r2SCAN+rVV10 run on monoclinic CoMgO2 (Cm) finished: magnetic moment per atom = 0.00 Bohr magnetons per atom
GLLB-SC run on orthorhombic Al4GaInP6 (C222), -1.5% uniaxial strain along [010] finished: hole effective mass (harmonic mean over directions) = 0.348 m_0
MACE-MPA-0 (machine-learned potential) run on hexagonal TaP (P-6m2), on the lattice of MoP finished: minimum optical phonon frequency ω_min at the Γ point (imaginary modes negative) = 318.6 cm^-1
DFT (PBEsol) run on orthorhombic AgLiS2 (Pnnm), -0.75% uniaxial strain along [001] finished: volume per atom = 17.9 A^3/atom
PET-MAD-S 1.6 (machine-learned potential) run on 6H-SiC, started as P63mc (form 2) finished: ΔH_f = -0.34 eV per atom; vs measured: formation enthalpy -65.2 kJ/mol, or -0.338 eV/atom (6H, 298 K)
DFT (PBEsol) run on K3As5O9 (P31m) finished: density ρ = 3.110 g/cc, average distance from each atom to its closest neighbor = 1.914 angstrom, a-axis length = 8.286 angstrom, c = 5.711 angstrom, mean bond length between the K site and its 7 nearest neighbours = 2.988 angstrom
DFT (r2SCAN) run on monoclinic Nb2TaC3 (C2/m), on the lattice of TaNb2N3 finished: average distance from each atom to its closest neighbor = 2.204 angstrom, mean bond length between the C site and its 6 nearest neighbours = 2.211 angstrom
DFT (PBEsol) run on hexagonal ordered NiS0.5Se0.5 (P-6m2), at 3 GPa finished: volume per atom = 13.5 A^3/atom
DFT (PBEsol) run on PtNiGe (P63/mmc) finished: ΔH_f = -0.31 eV per atom
DFT (PBEsol) run on tetragonal MoB, -1% uniaxial strain along [110] finished: volume per atom = 10.1 A^3/atom; vs measured: unstrained MoB (I41/amd): volume 10.23 Å³/atom (diffraction)
DFT (r2SCAN) run on tetragonal Zn5V4 (I4/mmm) finished: electronic density of states near the Fermi level (within about 0.2 eV) = 0.657 states/eV per atom
DFT (PBE) run on CdSnSeTe, nanosheet, on the lattice of SnGeSeTe finished: average distance from each atom to its closest neighbor = 2.737 angstrom, z_max − z_min of the atomic positions = 3.150 angstrom, mean bond length between the Cd site and its 3 nearest neighbours = 2.713 angstrom
DFT (PBEsol) run on InGaO3 (Cm), +2% uniaxial strain along [010], other dimensions held finished: average distance from each atom to its closest neighbor = 1.963 angstrom, minimum first-shell distance around Ga = 1.888 angstrom, maximum first-shell bond length around gallium = 2.112 angstrom
DFT (PBE) run on trigonal W3NbCN3 (P3m1) finished: electronic density of states near the Fermi level (within about 0.2 eV) = 0.399 states/eV per atom
RPBE run on B2 AlRu (Pm-3m), at 7.5 GPa finished: volume per atom = 13.3 A^3/atom; vs measured: AlRu (Pm-3m) at ambient pressure: volume 13.39 Å³/atom (diffraction)
DFT (PBEsol) run on hexagonal CdTe (P6_422), -2% uniaxial strain along [0001] finished: a-axis length = 4.574 angstrom, c = 10.08 angstrom, density ρ = 6.547 g/cc, average distance from each atom to its closest neighbor = 2.838 angstrom, minimum first-shell distance around Te = 2.838 angstrom, maximum first-shell bond length around tellurium = 2.838 angstrom; vs measured: unstrained CdTe (F-43m): density 5.85 g/cm³ (polycrystal, hot-pressed)
DFT (PBEsol) run on tetragonal PbHfSr2O6 (P4/mmm) (remark: doubtful) finished: hole effective mass (harmonic mean over directions) = 0.562 m_0
PET-OMat-S (machine-learned potential) run on hexagonal MoTaB4 (P-6m2) finished: bulk modulus = 287 GPa
DFT (PBEsol) run on Pd4FePt3 (I4/mmm) finished: largest single-site spin moment (m_max) = 3.355 μ_B
hybrid DFT (HSE06) run on hexagonal Sc2H3P3O9 (P6_3/m), -1.5% biaxial strain in the (0001) plane finished: computed minimum vertical band gap = 6.758 eV
DFT (r2SCAN) run on hexagonal Nb2CGe (P6_3/mmc), on the lattice of Nb2CIn finished: minimum optical phonon frequency ω_min at the Γ point (imaginary modes negative) = 47.26 cm^-1
MACE-MPA-0 (machine-learned potential) run on MnVNP (Cc), +0.8% biaxial strain in the (001) plane finished: volume per atom = 11.5 A^3/atom
DFT (PBE) run on monoclinic ordered W0.5Mo0.5O3 (P2_1/m), P21/m order with 0% unlike pairs finished: computed bandgap = 1.04 eV
DFT (PBEsol) run on orthorhombic AlIn4P4As (Imm2) finished: density ρ = 4.580 g/cc, average distance from each atom to its closest neighbor = 2.507 angstrom, a-axis length = 4.123 angstrom, unit-cell edge length b = 4.134 angstrom, c = 29.14 angstrom, mean bond length between the In site and its 4 nearest neighbours = 2.550 angstrom